Compound  Space group  Case  Functional  Remark  Result  experiment
Sr2CaCo3Si6  C2/m  -  r2SCAN  -  density of states within about 0.4 eV of the Fermi energy 0.697 states/eV per atom; shear modulus (VRH average) 59.57 GPa; modulus of elasticity (Hill average) 147.8 GPa; ν_VRH 0.240; longitudinal wave speed cL in a polycrystal 6.370 km/s; shear sound speed (polycrystalline) 3.725 km/s  -
scheelite LuNbO₄  -  -  r2SCAN  without LO-TO splitting  highest phonon wavenumber at q = 0 (without LO–TO splitting) 799 1/cm  -
YVO4  Cmcm  -  r2SCAN  without LO-TO splitting  highest phonon wavenumber at q = 0 (without LO–TO splitting) 942 1/cm  YVO4 (I41/amd): highest zone-centre phonon 892 cm⁻¹ (Raman scattering)
Pb₂H₂O₂ClBr  P3m1, #156  -  AM05  -  volume 19.4 Å3/atom  -
Sr₂RuTlO₆  Fm-3m, #225  -  PBEsol  not the ground state  total magnetic moment per atom 0.30 Bohr magnetons per atom  -
BeCdGe₂As₄  I-4, #82  uniaxial [001] strain of +2%  PBEsol  without LO-TO splitting  highest phonon wavenumber at q = 0 (without LO–TO splitting) 480 1/cm  -
Li₃H₂F  P-3m1, #164  -  PBEsol+D3(BJ)  -  mean electronic dielectric constant ε∞ 3.263; n_avg (long-wavelength limit, mean over directions) 1.806; birefringence n∥ − n⊥ relative to the optic axis -0.105  -
ScPtSn  P6₃mc, #186  -  LAK  doubtful: it includes the strain energy of another functional's geometry  formation enthalpy -0.95 eV atom⁻¹  -